Relaxed structures from a DFT study of Ta on Sb's site in Sb2S3 (Pnma)

They can include metastable forms and reference structures, such as a clean host or a free molecule. Learned potentials proposed many of the starting structures, and made any amorphous part.

A periodic cell (S36Sb23Ta, charge -2, net moment 2 μB), relaxed in HSE06:
60
Lattice="0 0 -11.2231 0 -11.4668 0 -11.522 0 0" pbc="T T T"
Sb -3.618 -10.321 -11.218
S -10.542 -0.879 -10.82
Sb -1.749 -6.897 -10.671
Sb -9.522 -6.89 -10.59
Sb -5.607 -6.972 -10.506
S -2.327 -1.456 -10.206
S -6.064 -1.504 -10.066
S -1.639 -9.27 -9.778
S -9.665 -9.176 -9.698
S -5.703 -9.18 -9.491
Sb -4.09 -2.605 -9.019
Sb -11.024 -2.4 -8.97
S -3.68 -6.381 -8.799
S -11.466 -6.274 -8.834
S -7.655 -6.315 -8.809
Sb -7.962 -2.723 -8.671
Sb -7.605 -8.271 -7.283
Sb -11.435 -8.224 -7.27
S -7.777 -0.664 -7.285
S -3.923 -0.654 -7.318
S -11.387 -0.567 -7.288
Sb -3.756 -8.291 -7.234
S -1.938 -3.527 -6.496
S -9.572 -3.485 -6.352
S -5.8 -3.519 -6.397
S -9.528 -7.153 -6.038
S -5.671 -7.224 -6.033
S -1.845 -7.192 -5.973
Sb -1.977 -1.281 -5.633
Sb -5.748 -1.249 -5.555
Sb -9.62 -1.175 -5.513
Sb -7.713 -4.568 -4.726
Sb -3.852 -4.559 -4.68
Sb -0.164 -4.572 -4.671
S -11.464 -9.95 -4.554
S -7.638 -9.948 -4.605
S -3.753 -10.051 -4.527
S -3.844 -2.255 -3.815
S -0.062 -2.301 -3.773
S -7.664 -2.362 -3.676
Sb -9.529 -8.824 -3.361
Sb -5.691 -8.989 -3.29
Sb -1.852 -8.918 -3.295
S -9.659 -5.219 -3.013
S -5.724 -5.182 -2.94
S -1.977 -5.115 -2.935
S -5.717 -10.969 -1.806
S -9.565 -10.761 -1.829
S -1.712 -10.849 -1.666
Sb -9.663 -3.166 -1.648
Sb -5.827 -3.162 -1.462
Sb -1.967 -3.009 -1.239
S -11.444 -7.895 -1.118
S -7.568 -8.022 -1.041
S -3.782 -8.046 -1.024
S -7.765 -4.215 -0.27
Sb -7.618 -10.316 -0.156
S -3.867 -4.304 -0.207
S -11.511 -4.207 -0.22
Ta -11.361 -10.17 -0.123

A periodic cell (S36Sb23Ta, charge +1, net moment 1 μB), relaxed in HSE06:
60
Lattice="0 0 -11.2231 0 -11.4668 0 -11.522 0 0" pbc="T T T"
Sb -3.669 -10.279 -11.202
Sb -1.689 -6.928 -10.563
Sb -5.548 -6.981 -10.508
Sb -9.43 -6.906 -10.526
S -10.384 -0.876 -10.545
S -2.166 -1.46 -10.14
S -5.801 -1.528 -10.028
S -1.547 -9.306 -9.738
S -9.607 -9.22 -9.679
S -5.63 -9.231 -9.526
Sb -0.132 -2.285 -9.001
Sb -3.917 -2.652 -8.862
S -3.634 -6.425 -8.777
S -11.4 -6.283 -8.781
S -7.576 -6.333 -8.788
Sb -7.618 -2.49 -8.599
S -3.908 -0.622 -7.331
S -0.13 -0.479 -7.272
S -7.881 -0.422 -7.33
Sb -7.577 -8.274 -7.199
Sb -3.712 -8.335 -7.17
Sb -11.405 -8.233 -7.197
S -6.055 -3.329 -6.799
S -1.97 -3.463 -6.538
S -9.71 -3.443 -6.495
S -5.625 -7.234 -6
S -9.485 -7.144 -5.978
S -1.811 -7.217 -5.911
Sb -2.063 -1.196 -5.613
Sb -5.868 -1.14 -5.609
Sb -9.764 -1.174 -5.537
Sb -0.122 -4.497 -4.914
Sb -3.908 -4.616 -4.677
Sb -7.877 -4.545 -4.747
S -11.382 -9.964 -4.559
S -3.709 -10.063 -4.497
S -7.576 -9.977 -4.549
S -4.066 -2.289 -3.958
S -7.74 -2.283 -3.832
S -0.095 -2.315 -3.809
Sb -5.642 -8.983 -3.253
Sb -1.764 -8.988 -3.259
Sb -9.48 -8.85 -3.291
S -9.672 -5.17 -3.073
S -2.067 -5.158 -3.074
S -5.834 -5.207 -3.017
S -9.552 -10.815 -1.76
S -5.64 -10.959 -1.733
S -1.61 -10.935 -1.617
Sb -9.683 -3.129 -1.628
Sb -5.856 -3.228 -1.492
Sb -2.03 -3.153 -1.488
S -11.377 -7.966 -1.095
S -3.711 -8.064 -1.015
S -7.537 -8.049 -1.004
S -0.093 -4.212 -0.351
S -7.803 -4.21 -0.273
S -3.893 -4.304 -0.241
Ta -11.315 -10.185 -0.1
Sb -7.562 -10.304 -0.045

A periodic cell (S36Sb23Ta, charge +2), relaxed in DD-RSH-CAM:
60
Lattice="0 0 -11.2231 0 -11.4668 0 -11.522 0 0" pbc="T T T"
Sb -5.537 -6.988 -10.555
S -10.382 -0.795 -10.578
Sb -9.387 -6.862 -10.473
Sb -1.679 -7.017 -10.425
S -2.176 -1.448 -10.154
S -5.807 -1.527 -10.05
S -1.563 -9.414 -9.68
S -9.633 -9.204 -9.686
S -5.633 -9.24 -9.538
Sb -0.131 -2.222 -9.009
Sb -3.92 -2.642 -8.86
S -3.594 -6.444 -8.764
S -7.567 -6.336 -8.77
S -11.403 -6.302 -8.714
Sb -7.621 -2.491 -8.608
S -3.914 -0.606 -7.337
S -7.873 -0.426 -7.325
S -0.119 -0.443 -7.266
Sb -7.568 -8.301 -7.185
Sb -3.705 -8.371 -7.131
Sb -11.389 -8.28 -7.136
S -6.052 -3.335 -6.802
S -1.948 -3.443 -6.589
S -9.701 -3.443 -6.507
S -5.617 -7.233 -6.011
S -1.807 -7.257 -5.86
S -9.468 -7.174 -5.942
Sb -2.057 -1.197 -5.615
Sb -5.854 -1.142 -5.616
Sb -9.751 -1.184 -5.525
Sb -0.114 -4.5 -4.927
Sb -7.87 -4.546 -4.764
Sb -3.907 -4.614 -4.691
S -11.382 -9.985 -4.574
S -7.564 -9.986 -4.555
S -3.717 -10.055 -4.5
S -4.048 -2.289 -3.96
S -7.741 -2.294 -3.823
S -0.1 -2.318 -3.815
Sb -1.77 -8.973 -3.294
Sb -9.471 -8.867 -3.334
Sb -5.642 -8.954 -3.248
S -9.684 -5.194 -3.091
S -2.059 -5.166 -3.091
S -5.822 -5.224 -3.034
S -9.58 -10.803 -1.752
S -5.674 -10.956 -1.739
S -1.607 -10.91 -1.603
Sb -9.691 -3.169 -1.643
Sb -5.839 -3.257 -1.483
Sb -2.022 -3.172 -1.497
S -11.323 -8.021 -1.14
S -3.72 -8.077 -1.017
S -7.54 -8.02 -0.986
S -7.802 -4.241 -0.279
S -0.103 -4.221 -0.331
S -3.876 -4.332 -0.23
Ta -11.373 -10.116 -0.115
Sb -7.606 -10.282 -0.021
Sb -3.775 -10.315 -0.016

A periodic cell (S36Sb23Ta), relaxed in DD-RSH-CAM:
60
Lattice="0 0 -11.2231 0 -11.4668 0 -11.522 0 0" pbc="T T T"
S -10.579 -0.779 -10.87
Sb -5.582 -7.007 -10.602
Sb -1.741 -6.96 -10.501
Sb -9.453 -6.85 -10.484
S -2.347 -1.422 -10.249
S -6.092 -1.47 -10.115
S -1.605 -9.37 -9.724
S -9.677 -9.214 -9.716
S -5.692 -9.233 -9.545
Sb -4.1 -2.545 -9.034
Sb -11.112 -2.283 -8.991
S -3.629 -6.434 -8.798
S -11.433 -6.305 -8.754
S -7.637 -6.343 -8.787
Sb -7.969 -2.663 -8.705
S -7.794 -0.625 -7.285
S -3.952 -0.621 -7.313
S -11.433 -0.502 -7.262
Sb -7.593 -8.314 -7.221
Sb -3.724 -8.347 -7.163
Sb -11.418 -8.272 -7.14
S -1.958 -3.509 -6.528
S -9.617 -3.463 -6.41
S -5.82 -3.515 -6.431
S -5.645 -7.212 -6.056
S -9.498 -7.153 -5.994
S -1.831 -7.194 -5.92
Sb -2.008 -1.269 -5.623
Sb -5.79 -1.236 -5.583
Sb -9.643 -1.179 -5.508
Sb -7.718 -4.558 -4.756
Sb -0.156 -4.55 -4.731
Sb -3.869 -4.544 -4.737
S -11.429 -9.908 -4.581
S -7.599 -9.938 -4.577
S -3.732 -10.01 -4.519
S -3.873 -2.268 -3.806
S -0.074 -2.298 -3.78
S -7.697 -2.367 -3.683
Sb -9.498 -8.786 -3.364
Sb -5.664 -8.938 -3.259
Sb -1.822 -8.882 -3.297
S -9.679 -5.24 -3.043
S -5.757 -5.226 -2.996
S -1.978 -5.141 -2.979
S -5.686 -10.959 -1.78
S -9.609 -10.721 -1.806
S -1.672 -10.843 -1.657
Sb -9.664 -3.229 -1.648
Sb -5.831 -3.235 -1.495
Sb -1.972 -3.1 -1.349
S -11.37 -7.967 -1.193
S -3.756 -8.053 -1.027
S -7.55 -8.018 -1.018
S -7.774 -4.268 -0.253
S -3.872 -4.334 -0.213
S -0.01 -4.212 -0.192
Sb -7.57 -10.301 -0.068
Ta -11.377 -10.061 -0.106
Sb -3.694 -10.378 -0.04

A periodic cell (S36Sb23Ta, charge -1, net moment 1 μB), relaxed in DD-RSH-CAM:
60
Lattice="0 0 -11.2231 0 -11.4668 0 -11.522 0 0" pbc="T T T"
S -10.601 -0.842 -10.839
Sb -5.59 -6.992 -10.559
Sb -9.488 -6.886 -10.55
Sb -1.748 -6.889 -10.635
S -2.355 -1.437 -10.233
S -6.102 -1.484 -10.084
S -1.586 -9.284 -9.786
S -9.667 -9.222 -9.731
S -5.69 -9.23 -9.544
Sb -4.11 -2.568 -9.024
Sb -11.082 -2.353 -8.975
S -7.639 -6.352 -8.81
S -3.666 -6.432 -8.808
S -11.438 -6.293 -8.813
Sb -7.966 -2.713 -8.677
S -7.795 -0.656 -7.275
S -3.946 -0.635 -7.312
S -11.423 -0.543 -7.262
Sb -7.599 -8.3 -7.237
Sb -3.736 -8.333 -7.195
Sb -11.426 -8.241 -7.21
S -1.96 -3.528 -6.5
S -9.604 -3.479 -6.362
S -5.811 -3.524 -6.405
S -5.654 -7.22 -6.045
S -1.834 -7.182 -5.961
S -9.509 -7.143 -6.022
Sb -1.998 -1.274 -5.63
Sb -5.782 -1.244 -5.562
Sb -9.642 -1.18 -5.494
Sb -7.725 -4.568 -4.725
Sb -0.157 -4.564 -4.69
Sb -3.867 -4.549 -4.705
S -11.435 -9.899 -4.58
S -7.617 -9.937 -4.588
S -3.73 -10.015 -4.526
S -3.869 -2.266 -3.79
S -0.077 -2.299 -3.766
S -7.685 -2.362 -3.674
Sb -5.675 -8.964 -3.272
Sb -1.818 -8.877 -3.297
Sb -9.511 -8.785 -3.342
S -9.674 -5.223 -3.013
S -5.754 -5.207 -2.957
S -1.981 -5.131 -2.942
S -5.673 -10.964 -1.785
S -9.59 -10.745 -1.823
S -1.674 -10.862 -1.69
Sb -9.671 -3.183 -1.629
Sb -5.839 -3.196 -1.481
Sb -1.98 -3.062 -1.3
S -11.424 -7.902 -1.161
S -7.552 -8.036 -1.042
S -3.751 -8.037 -1.043
Ta -11.34 -10.129 -0.154
S -3.883 -4.317 -0.205
S -7.779 -4.236 -0.249
S 0.001 -4.207 -0.195
Sb -7.543 -10.316 -0.092
Sb -3.604 -10.331 -0.007

A periodic cell (S36Sb23Ta, charge -2, net moment 2 μB), relaxed in DD-RSH-CAM:
60
Lattice="0 0 -11.2231 0 -11.4668 0 -11.522 0 0" pbc="T T T"
Sb -3.618 -10.323 -11.217
S -10.553 -0.878 -10.836
Sb -1.757 -6.895 -10.662
Sb -9.513 -6.892 -10.588
Sb -5.607 -6.979 -10.516
S -2.32 -1.46 -10.205
S -6.065 -1.505 -10.072
S -1.631 -9.273 -9.777
S -9.661 -9.186 -9.7
S -5.7 -9.192 -9.495
Sb -4.089 -2.607 -9.017
Sb -11.052 -2.399 -8.988
S -3.677 -6.385 -8.8
S -11.458 -6.277 -8.833
S -7.649 -6.311 -8.81
Sb -7.953 -2.743 -8.674
Sb -7.604 -8.269 -7.271
Sb -11.427 -8.228 -7.262
S -7.786 -0.671 -7.295
S -11.401 -0.57 -7.287
S -3.924 -0.649 -7.32
Sb -3.753 -8.298 -7.227
S -1.944 -3.532 -6.496
S -9.58 -3.49 -6.358
S -5.802 -3.527 -6.403
S -5.665 -7.219 -6.025
S -1.841 -7.192 -5.969
S -9.525 -7.144 -6.03
Sb -1.98 -1.272 -5.642
Sb -5.756 -1.249 -5.559
Sb -9.623 -1.175 -5.518
Sb -7.716 -4.567 -4.72
Sb -3.858 -4.552 -4.683
Sb -0.158 -4.567 -4.676
S -11.453 -9.95 -4.554
S -7.635 -9.95 -4.605
S -3.753 -10.052 -4.528
S -0.057 -2.295 -3.766
S -3.856 -2.246 -3.81
S -7.668 -2.353 -3.676
Sb -9.524 -8.826 -3.35
Sb -5.691 -8.985 -3.288
Sb -1.85 -8.919 -3.301
S -9.663 -5.212 -3.004
S -5.735 -5.181 -2.941
S -1.976 -5.109 -2.931
S -5.71 -10.971 -1.801
S -9.56 -10.775 -1.828
S -1.715 -10.858 -1.672
Sb -9.662 -3.147 -1.64
Sb -5.829 -3.155 -1.466
Sb -1.964 -3.013 -1.252
S -11.441 -7.897 -1.126
S -7.565 -8.02 -1.043
S -3.777 -8.043 -1.03
S -7.763 -4.21 -0.266
S -3.873 -4.296 -0.205
S -11.505 -4.203 -0.211
Sb -7.612 -10.314 -0.137
Ta -11.362 -10.169 -0.129

A periodic cell (S36Sb23Ta, charge +1, net moment 1 μB), relaxed in DD-RSH-CAM:
60
Lattice="0 0 -11.2231 0 -11.4668 0 -11.522 0 0" pbc="T T T"
Sb -3.669 -10.281 -11.202
Sb -1.692 -6.926 -10.564
Sb -5.549 -6.978 -10.509
Sb -9.431 -6.904 -10.528
S -10.378 -0.878 -10.548
S -2.165 -1.458 -10.143
S -5.806 -1.527 -10.033
S -1.548 -9.308 -9.737
S -9.607 -9.222 -9.681
S -5.63 -9.231 -9.524
Sb -0.13 -2.289 -9
Sb -3.92 -2.656 -8.865
S -3.632 -6.422 -8.774
S -11.4 -6.28 -8.78
S -7.578 -6.33 -8.787
Sb -7.626 -2.492 -8.602
S -3.909 -0.62 -7.334
S -0.13 -0.478 -7.273
S -7.882 -0.42 -7.33
Sb -7.575 -8.275 -7.196
Sb -3.712 -8.339 -7.166
Sb -11.403 -8.234 -7.196
S -6.055 -3.334 -6.801
S -1.972 -3.466 -6.539
S -9.71 -3.443 -6.496
S -5.623 -7.23 -5.996
S -9.483 -7.141 -5.973
S -1.81 -7.215 -5.905
Sb -2.066 -1.195 -5.611
Sb -5.869 -1.14 -5.611
Sb -9.764 -1.172 -5.534
Sb -0.122 -4.501 -4.91
Sb -7.874 -4.546 -4.751
Sb -3.906 -4.616 -4.679
S -11.381 -9.966 -4.564
S -7.576 -9.978 -4.553
S -3.708 -10.065 -4.502
S -4.065 -2.287 -3.956
S -7.74 -2.281 -3.832
S -0.098 -2.313 -3.807
Sb -5.642 -8.98 -3.254
Sb -1.764 -8.984 -3.262
Sb -9.48 -8.849 -3.291
S -9.672 -5.172 -3.072
S -2.065 -5.159 -3.07
S -5.835 -5.208 -3.015
S -9.553 -10.819 -1.76
S -5.639 -10.961 -1.735
S -1.609 -10.936 -1.618
Sb -9.683 -3.126 -1.63
Sb -5.856 -3.225 -1.489
Sb -2.029 -3.148 -1.484
S -11.376 -7.968 -1.097
S -3.712 -8.062 -1.018
S -7.535 -8.046 -1.006
S -7.805 -4.212 -0.269
S -0.092 -4.212 -0.347
S -3.892 -4.307 -0.237
Ta -11.316 -10.187 -0.102
Sb -7.562 -10.305 -0.043
